[hybrid DFT (HSE06)] Cs4K2Rb2SeS3 (space group Fmm2): volume per atom = 42.5 Å³ per atom
[DFT-LDA] epsilon-InSe (space group P-6m2), +2.4% uniaxial strain along [0001]: volume per atom = 28.0 Å³ per atom
[DFT (PBEsol)] TiNbRu6 (space group P4/mmm): volume per atom = 14.0 Å³ per atom
[DFT (r2SCAN)] Sr6SnO8 (space group Fm-3m): volume per atom = 17.3 Å³ per atom
[MACE-MPA-0 (machine-learned potential)] YTiGe (space group P4/nmm): volume per atom = 20.9 Å³ per atom; vs experiment: volume = 20.85 Å³/atom (diffraction)
[PET-OMAD-S (machine-learned potential)] W2TaNbC4 (space group Pmmm): volume per atom = 10.6 Å³ per atom
[SevenNet-0 (machine-learned potential)] SrLaPS (space group R3m): volume per atom = 28.2 Å³ per atom
[rVV10] Hf2ZrSe2Te4 (space group P3m1), uniaxially strained by -0.8% along [11-20]: volume per atom = 29.5 Å³ per atom